First-principles data

A (11-20) slab of CdIn2As2Te [P3m1] was studied in r²SCAN+rVV10, where its VBM depth below vacuum equals 5.25 eV.

Within HSE06, TlBr2Cl [Pnna] is found to have a computed direct band gap of 2.26 eV and a computed Eg (with SOC) of 2.14 eV.

Within r²SCAN, Ta4CN3 [C2] is found to have a bulk elastic modulus of 344 GPa.

Tl2HfCl6 [Fm-3m] was studied in G0W0 with spin-orbit coupling, where its computed band gap equals 6.24 eV.

Within r²SCAN, cubic perovskite caesium calcium fluoride is found to have a volumetric mass density of 4.15 g/cc, a formation energy with respect to competing phases of -11 meV per atom and an atomisation energy per atom of 4.82 eV atom⁻¹.

Heusler Pd2MnGe was studied in r²SCAN, where its shear modulus equals 24 GPa and its modulus of elasticity in tension equals 69 GPa.

Within PBEsol, Hf6OsTe2 (hafnium osmium telluride) [P-62m] is found to have a computed band gap of 0.00 eV.

The V_Fe^× defect in Fe35Ga2Al7Si26 (iron gallium aluminum silicide) [R-3] (iron-rich environment) was studied in r²SCAN, where its E_f equals 0.34 eV.

Within r²SCAN+U, FeVO3 (iron vanadium oxide) [R-3] is found to have a shear modulus of 91 GPa and a modulus of elasticity in tension of 240 GPa.

Sc3O (scandium oxide) [P-3m1] was studied in r²SCAN (remark: the magnetic order is undecided), where its largest atom-resolved magnetic moment equals 0.46 μB, its volume magnetization μ0M equals 0.27 T, its magnitude of the spin polarization at the Fermi level equals 11 % and its E(lowest non-FM order) − E(FM) equals 0.0 meV per magnetic atom.

A (010) slab of Li3MgBeAl7Sb4Te8 [P1] was studied in r²SCAN+rVV10, where its surface energy equals 0.31 J/m2.

Sc7Si6S [Pmmn] was studied in r²SCAN, where its heat of formation equals -1.05 eV atom⁻¹.

A (100) slab of Ba7Nb2O12 (barium niobium oxide) [P2/c] was studied in r²SCAN, where its r2SCAN energy change on adsorption of H2 without dissociation equals -0.12 eV.

Within r²SCAN, the (100) surface of Ca7Nb2O12 [P2/c] is found to have a VBM depth below vacuum of 4.88 eV.

A (11-5) slab of Sc-Rh-Sn compound Sc4RhSn4 [C2/m] was studied in r²SCAN, where its surface energy equals 0.94 J/m2.

praseodymium orthoaluminate [R-3c] was studied in r²SCAN, where its mean atomic volume equals 10.8 Å^3/atom. Experimentally, it has a volume of 10.78 Å³/atom (diffraction).

BiHf8Zr7O32 (bismuth hafnium zirconium oxide) [Cmm2] was studied in r²SCAN, where its heat of formation equals -3.56 eV atom⁻¹.

The (201) surface of CuCoO2 [P42/mmc] was studied in r²SCAN+U, where its surface energy equals 1.19 J/m2.

Within r²SCAN, a (310) slab of Li-Mg-Pd compound LiMg2Pd [Fm-3m] is found to have a WF of 3.23 eV.

Within HSE06, TaSi4N7 [P6_3mc] is found to have a magnetic moment of 0.00 μB/atom.

Sc2TiO5 [P21/m] was studied in HSE06, where its minimum swap energy ΔE_swap over pairs of unlike atoms equals 0.21 eV.

Within HSE06, NdAc7O8Te4 [P21/m] (remark: 4f levels left out) is found to have a computed band gap of 2.86 eV.

the Hf-V-W-Os compound HfV3WOs [R3m] was studied in r²SCAN, where its magnetic moment equals 0.00 μB/atom.

Li12CH16 [I-43m] was studied in r²SCAN, where its volumetric mass density equals 0.70 g/cc, its formation energy with respect to competing phases equals 95 meV per atom and its atomisation energy per atom equals 2.54 eV atom⁻¹.

A (211) slab of Ni2BeSi (nickel beryllium silicide) [Fm-3m] (NM calculation) was studied in r²SCAN, where its WF equals 4.75 eV.

InHf2ZrS6 (indium hafnium zirconium sulfide) [P-31m] was studied in r²SCAN+rVV10, where its mean atomic volume equals 25.9 Å^3/atom.

Within r²SCAN, the Ca-La-Cu compound CaLa2Cu6 [P6/mmm] is found to have a mean atomic volume of 20.3 Å^3/atom.

Within r²SCAN, the Na-Pt compound NaPt8 [P-3m1] is found to have a shear modulus of 74 GPa and a modulus of elasticity in tension of 200 GPa.

Within r²SCAN, a (010) slab of TiInB (titanium indium boride) [Cmcm] is found to have a surface energy of 0.29 J/m2.

Within r²SCAN+rVV10, Sc3RhS6 (scandium rhodium sulfide) [Fdd2] is found to have a computed direct band gap of 1.64 eV.

Within HSE06, K4OS [Pnna] is found to have a computed band gap of 2.36 eV.

Ca3Sn2Te4 [R-3m] was studied in r²SCAN, where its mean atomic volume equals 35.2 Å^3/atom.